Q: What does r²SCAN with spin–orbit coupling give for BiInS in C2/m?
A: The r2SCAN gap with SOC is 0.31 eV.

Task: estimate the r²SCAN with spin–orbit coupling result for C6H6LiNO4 in P21/c.
Answer: r2SCAN gap with SOC 2.99 eV

Task: estimate the r²SCAN with spin–orbit coupling result for La2OSeCl2 in Pmc2_1, no. 26.
Answer: r2SCAN gap with SOC 2.35 eV

Task: estimate the r²SCAN with spin–orbit coupling result for PbGaF5 in I4/m.
Answer: r2SCAN gap with SOC 5.00 eV

Task: estimate the r²SCAN with spin–orbit coupling result for Cs2K5O2Cl3 in I4/mmm, no. 139.
Answer: r2SCAN gap with SOC 1.66 eV

Task: estimate the r²SCAN with spin–orbit coupling result for KSbTe2S6 in R3, no. 146.
Answer: r2SCAN gap with SOC 1.11 eV

Task: estimate the r²SCAN with spin–orbit coupling result for NaBS4O14 in P2_1/c, no. 14.
Answer: r2SCAN gap with SOC 6.60 eV

Q: What does r²SCAN with spin–orbit coupling give for Sr2Al2O5 in Ima2, no. 46?
A: The r2SCAN gap with SOC is 3.57 eV.

Task: estimate the r²SCAN with spin–orbit coupling result for GaOF in P41212.
Answer: r2SCAN gap with SOC 3.79 eV

Task: estimate the r²SCAN with spin–orbit coupling result for Cs2LiVS4 in Fddd.
Answer: r2SCAN gap with SOC 1.85 eV

Task: estimate the r²SCAN with spin–orbit coupling result for C13H16N4O7 in P-1, no. 2.
Answer: r2SCAN gap with SOC 3.36 eV

Q: What does r²SCAN with spin–orbit coupling give for C14H19IN2 in P-1?
A: The r2SCAN gap with SOC is 3.60 eV.

Task: estimate the r²SCAN with spin–orbit coupling result for cubic Sr2ZnMoO6.
Answer: r2SCAN gap with SOC 2.35 eV
When Sr2ZnMoO6 (I4/m) is measured, the band gap is 2.7 eV (powder, diffuse reflectance).

Q: What does r²SCAN with spin–orbit coupling give for Ca11Si9As16 in P1, no. 1?
A: The r2SCAN gap with SOC is 0.86 eV.

Q: What does r²SCAN with spin–orbit coupling give for CaAgVO4 in P2_1/m, no. 11?
A: The r2SCAN gap with SOC is 3.07 eV.

Task: estimate the r²SCAN with spin–orbit coupling result for C30H24N4 in P-1.
Answer: r2SCAN gap with SOC 2.25 eV

Task: estimate the r²SCAN with spin–orbit coupling result for C2H18N8O8P2 in P-1, no. 2.
Answer: r2SCAN gap with SOC 5.68 eV

Q: What does r²SCAN with spin–orbit coupling give for Ca4GeN4 in P2_1/c, no. 14?
A: The r2SCAN gap with SOC is 1.84 eV.

Task: estimate the r²SCAN with spin–orbit coupling result for Tl3YBi2S6 in C2/m.
Answer: r2SCAN gap with SOC 0.89 eV

Q: What does r²SCAN with spin–orbit coupling give for Tl4Mg3SnF12 in Im-3m, no. 229?
A: The r2SCAN gap with SOC is 3.31 eV.

Task: estimate the r²SCAN with spin–orbit coupling result for TlYZnS3 in Cmcm.
Answer: r2SCAN gap with SOC 2.50 eV

Task: estimate the r²SCAN with spin–orbit coupling result for Ba3Sr2CaO6 in C2/m, no. 12.
Answer: r2SCAN gap with SOC 2.94 eV

Task: estimate the r²SCAN with spin–orbit coupling result for Te2SO7 in Pmn21.
Answer: r2SCAN gap with SOC 3.53 eV

Q: What does r²SCAN with spin–orbit coupling give for Ba3GeS5 in I4/mcm, no. 140?
A: The r2SCAN gap with SOC is 2.12 eV.
When Ba3GeS5 (orthorhombic, Pnma) is measured, the band gap is 3.0 eV (single crystal).